Calculations on delafossite ScCuO2 (space group R-3m, #166) (under biaxial strain of +2% in the (10-10) plane) with PBEsol (remark: doubtful) yield a mean lattice thermal conductivity at 300 K of 19.38 W/(m K), a lattice thermal conductivity along the c axis at 300 K of 27.29 W/(m K) and a mean lattice thermal conductivity at 300 K with a single isotope of each element of 19.74 W/(m K).
With PET-OMAD-S (machine-learned potential), we obtain for trigonal TiSiC2 (space group P3m1, #156) (-1% [0001] uniaxial strain) a mean lattice thermal conductivity at 300 K of 73.72 W/(m K), a lattice thermal conductivity across the c axis at 300 K of 87.38 W/(m K), a lattice thermal conductivity along the c axis at 300 K of 46.42 W/(m K) and a mean lattice thermal conductivity at 300 K with a single isotope of each element of 78.46 W/(m K).
With PBEsol, we obtain for NaCl-type CaS a mean lattice thermal conductivity at 300 K of 27.63 W/(m K) and a mean lattice thermal conductivity at 300 K with a single isotope of each element of 29.73 W/(m K).
Calculations on tetragonal Li2CN2 (space group I4/mmm, #139) (shear strain of +3.6% between the [100] and [001] directions) with PBEsol (remark: doubtful) yield a mean lattice thermal conductivity at 300 K of 15.61 W/(m K), a lattice thermal conductivity along the c axis at 300 K of 13.31 W/(m K) and a mean lattice thermal conductivity at 300 K with a single isotope of each element of 15.89 W/(m K).
With PBEsol, we obtain for rocksalt SrSe (space group Fm-3m, #225) a mean lattice thermal conductivity at 300 K of 14.90 W/(m K) and a mean lattice thermal conductivity at 300 K with a single isotope of each element of 15.86 W/(m K).
Calculations on sphalerite ZnTe with PBEsol yield a mean lattice thermal conductivity at 300 K of 22.14 W/(m K) and a mean lattice thermal conductivity at 300 K with a single isotope of each element of 23.44 W/(m K). Experimentally, ZnTe (F-43m) has a thermal conductivity of 0.18 W/(cm K) (cubic, 300 K).
With PBEsol, we obtain for zincblende CdSe a mean lattice thermal conductivity at 300 K of 8.693 W/(m K) and a mean lattice thermal conductivity at 300 K with a single isotope of each element of 8.996 W/(m K). In experiments on CdSe (P63mc), the thermal conductivity is 9 W/(m K) (300 K, approximate).
With PET-OMAD-S (machine-learned potential), we obtain for sphalerite (ZnS) (under 4.5 GPa) a mean lattice thermal conductivity at 300 K of 44.94 W/(m K) and a mean lattice thermal conductivity at 300 K with a single isotope of each element of 53.21 W/(m K). Experimentally, ZnS (F-43m) at ambient pressure has a thermal conductivity of 27 W/(m K) (300 K).
With PET-MAD-S 1.6 (machine-learned potential), we obtain for YAl2N3 (space group P-3m1) a mean lattice thermal conductivity at 300 K of 8.118 W/(m K), a lattice thermal conductivity across the c axis at 300 K of 7.883 W/(m K), a lattice thermal conductivity along the c axis at 300 K of 8.586 W/(m K) and a mean lattice thermal conductivity at 300 K with a single isotope of each element of 8.118 W/(m K).
Calculations on orthorhombic Rb2PtS2 (space group Immm, #71) with PET-OMat-S+D3(BJ) (machine-learned potential) yield a mean lattice thermal conductivity at 300 K of 3.351 W/(m K) and a mean lattice thermal conductivity at 300 K with a single isotope of each element of 3.374 W/(m K).
Calculations on trigonal Al3PAs2 (space group P3m1, #156) (under biaxial strain of -2% in the (10-10) plane) with PET-OMat-S+D3(BJ) (machine-learned potential) yield a mean lattice thermal conductivity at 300 K of 45.85 W/(m K), a lattice thermal conductivity across the c axis at 300 K of 50.59 W/(m K), a lattice thermal conductivity along the c axis at 300 K of 36.37 W/(m K) and a mean lattice thermal conductivity at 300 K with a single isotope of each element of 45.85 W/(m K).
With PET-MAD-S 1.6 (machine-learned potential), we obtain for rock-salt CaSe (space group Fm-3m) (-2% biaxial strain in the (001) plane) a mean lattice thermal conductivity at 300 K of 17.20 W/(m K), a lattice thermal conductivity across the c axis at 300 K of 18.99 W/(m K), a lattice thermal conductivity along the c axis at 300 K of 13.64 W/(m K) and a mean lattice thermal conductivity at 300 K with a single isotope of each element of 18.58 W/(m K).
With PET-OMat-S (machine-learned potential), we obtain for c-BAs (under 7.5 GPa) a mean lattice thermal conductivity at 300 K of 1097 W/(m K) and a mean lattice thermal conductivity at 300 K with a single isotope of each element of 1232 W/(m K). In the lab, BAs (F-43m) at ambient pressure shows a thermal conductivity of 1500 W/(m K) (295 K, nanosecond TDTR).
With PET-MAD-S 1.6+D3(BJ) (machine-learned potential), we obtain for wurtzite AlN (space group P63mc) (+1% biaxial strain in the (0001) plane) a mean lattice thermal conductivity at 300 K of 271.2 W/(m K), a lattice thermal conductivity across the c axis at 300 K of 271.3 W/(m K), a lattice thermal conductivity along the c axis at 300 K of 271.0 W/(m K) and a mean lattice thermal conductivity at 300 K with a single isotope of each element of 271.5 W/(m K). In experiments on unstrained AlN (2H, P63mc), the thermal conductivity is 2.85 W/(cm K), or 285 W/(m K). In experiments on unstrained AlN (wurtzite, P63mc), the thermal conductivity is 2.85 W/(cm K), or 285 W/(m K) (300 K, highest measured value) and the thermal conductivity is 180 W/(m K) (ceramic).
With PBEsol, we obtain for rocksalt BaTe a mean lattice thermal conductivity at 300 K of 7.978 W/(m K) and a mean lattice thermal conductivity at 300 K with a single isotope of each element of 8.199 W/(m K).
Calculations on otavite (CdCO3) (space group R-3c, #167) (-0.75% [0001] uniaxial strain) with PET-OMAD-S (machine-learned potential) yield a mean lattice thermal conductivity at 300 K of 3.904 W/(m K), a lattice thermal conductivity across the c axis at 300 K of 3.964 W/(m K), a lattice thermal conductivity along the c axis at 300 K of 3.784 W/(m K) and a mean lattice thermal conductivity at 300 K with a single isotope of each element of 3.943 W/(m K).
Calculations on rhombohedral BAlP2 (space group R3m, #160) with PET-MAD-S 1.6 (machine-learned potential) yield a mean lattice thermal conductivity at 300 K of 78.80 W/(m K), a lattice thermal conductivity across the c axis at 300 K of 75.74 W/(m K), a lattice thermal conductivity along the c axis at 300 K of 84.92 W/(m K) and a mean lattice thermal conductivity at 300 K with a single isotope of each element of 80.05 W/(m K).
With PBEsol, we obtain for rhombohedral ordered Li2Se0.5S0.5 (space group R-3m, #166) (2/2 superlattice) a mean lattice thermal conductivity at 300 K of 6.850 W/(m K), a lattice thermal conductivity across the c axis at 300 K of 8.169 W/(m K), a lattice thermal conductivity along the c axis at 300 K of 4.213 W/(m K) and a mean lattice thermal conductivity at 300 K with a single isotope of each element of 7.190 W/(m K).
Calculations on tetragonal AlB2N2P (space group I-4m2, #119) (-1.2% [100] uniaxial strain) with PET-MAD-S 1.6 (machine-learned potential) yield a mean lattice thermal conductivity at 300 K of 58.21 W/(m K), a lattice thermal conductivity across the c axis at 300 K of 65.09 W/(m K), a lattice thermal conductivity along the c axis at 300 K of 44.45 W/(m K) and a mean lattice thermal conductivity at 300 K with a single isotope of each element of 59.99 W/(m K).
Calculations on zincblende BP (-0.5% [110] uniaxial strain) with PET-MAD-S 1.6 (machine-learned potential) yield a mean lattice thermal conductivity at 300 K of 473.0 W/(m K) and a mean lattice thermal conductivity at 300 K with a single isotope of each element of 521.9 W/(m K). In experiments on unstrained BP (F-43m), the thermal conductivity is 350 W/(m K) (300 K).
Calculations on zinc-blende GaAs (space group F-43m) with PET-OMat-S+D3(BJ) (machine-learned potential) yield a mean lattice thermal conductivity at 300 K of 34.57 W/(m K) and a mean lattice thermal conductivity at 300 K with a single isotope of each element of 35.28 W/(m K). In experiments on it, the thermal conductivity is 0.44 W/(cm K) (zincblende, 300 K).
With PET-OMAD-S (machine-learned potential), we obtain for cubic SrF2 (space group Fm-3m) a mean lattice thermal conductivity at 300 K of 7.712 W/(m K) and a mean lattice thermal conductivity at 300 K with a single isotope of each element of 7.722 W/(m K). In the lab, SrF2 (Fm-3m) shows a thermal conductivity of 9.035 W/(m K) (300 K).
With PET-OMAD-S (machine-learned potential), we obtain for wurtzite BN a mean lattice thermal conductivity at 300 K of 676.5 W/(m K), a lattice thermal conductivity across the c axis at 300 K of 693.8 W/(m K), a lattice thermal conductivity along the c axis at 300 K of 641.8 W/(m K) and a mean lattice thermal conductivity at 300 K with a single isotope of each element of 1187 W/(m K). Experimentally, BN (P63/mmc) has a thermal conductivity of 3.3 W/(m K) (along c, 295 K, thermoreflectance). Experimentally, BN (hexagonal, P63/mmc) has a thermal conductivity of 585 W/(m K) (in the basal plane, bulk, boron-10 isotopically enriched). Experimentally, BN (zincblende, F-43m) has a thermal conductivity of 7.4 W/(cm K).
With PET-MAD-S 1.6 (machine-learned potential), we obtain for antifluorite Na2Te a mean lattice thermal conductivity at 300 K of 3.688 W/(m K) and a mean lattice thermal conductivity at 300 K with a single isotope of each element of 3.722 W/(m K).